First-principles data

When WCrSi4C6 (space group P3m1) (+2.4% biaxial strain in the (0001) plane, other dimensions held) is calculated with r²SCAN, the density of states within about 0.4 eV of the Fermi level is 0.188 states/eV per atom, the spin polarisation near the Fermi level is 19.23 %, the largest spin moment on one atom is 2.313 μB, the energy relative to the unstrained cell is 21.00 meV/atom and the mean in-plane stress, positive in tension is 12.24 GPa. We ran rVV10 on C20H24N4O10 (space group P-1) (at 1.5 GPa) (remark: doubtful: the cell isn't fully relaxed) and found that its theoretical band gap is 1.64 eV. We ran HSE06 on Zn$_{3}$Al$_{3}$Si$_{2}$TaO$_{14}$ (space group No. 150) and found that its volume is 10.7 Å³ per atom. When Ti$_{2}$GaC MAX phase is calculated with LAK, the density of states within about 0.2 eV of the Fermi level is 0.315 states/eV per atom. We ran r²SCAN on V$_{5}$Pb (space group No. 65) and found that its elastic Debye temperature is 394.9 K. When KTlInF$_{7}$ (space group No. 71) (Imm2 atomic arrangement with 100% mixed pairs) is calculated with HSE06, the energy relative to the Amm2 order is -2.824 meV/atom. In the lab, unstrained Te (P3221) shows a volume of 33.77 Å³/atom (diffraction). We ran HSE06 on Te (space group No. 152) (uniaxial [0001] strain of +1.2%) and found that its volume is 36.1 Å³ per atom. We ran HSE06+BSE on SrHfSb$_{2}$O$_{8}$ (space group No. 164) and found that its binding energy of the lowest direct exciton is 1.178 eV, its energy of the lowest bright exciton is 2.925 eV, its onset of strong absorption (10 per μm) is 2.827 eV, its reflectance at 589 nm is 10.96 % and its refractive index at 589 nm is 1.990. When CoPtRu2Si5 (space group P3m1) (on the lattice of CoPtNi2Si5) is calculated with r²SCAN, the density of states within about 0.2 eV of the Fermi level is 0.522 states/eV per atom. When Pb$_{2}$FeSbO$_{6}$ (space group No. 225) is calculated with r²SCAN (remark: not the ground state), the largest spin moment on one atom is 4.125 μB. When SnC14Si (space group R3m) is calculated with PBEsol, the density of states within about 0.4 eV of the Fermi level is 0.088 states/eV per atom. We ran PET-OMat-S (machine-learned potential) on V$_{2}$CrSi$_{6}$ (space group No. 21) and found that its bulk modulus is 182 GPa. When I$_{2}$Br (space group No. 5) is calculated with SOGGA, the theoretical band gap is 1.13 eV. When In6WO12 (space group R-3) (+3.6% uniaxial strain along [0001], other dimensions held) is calculated with r²SCAN, the electron effective mass is 0.25 electron masses. When Tl$_{2}$CdTiS$_{4}$ (space group No. 121) is calculated with TM, the electron effective mass is 0.33 electron masses. When MgZn$_{2}$S$_{3}$ (space group No. 20) is calculated with PBEsol, the volume is 20.3 Å³ per atom.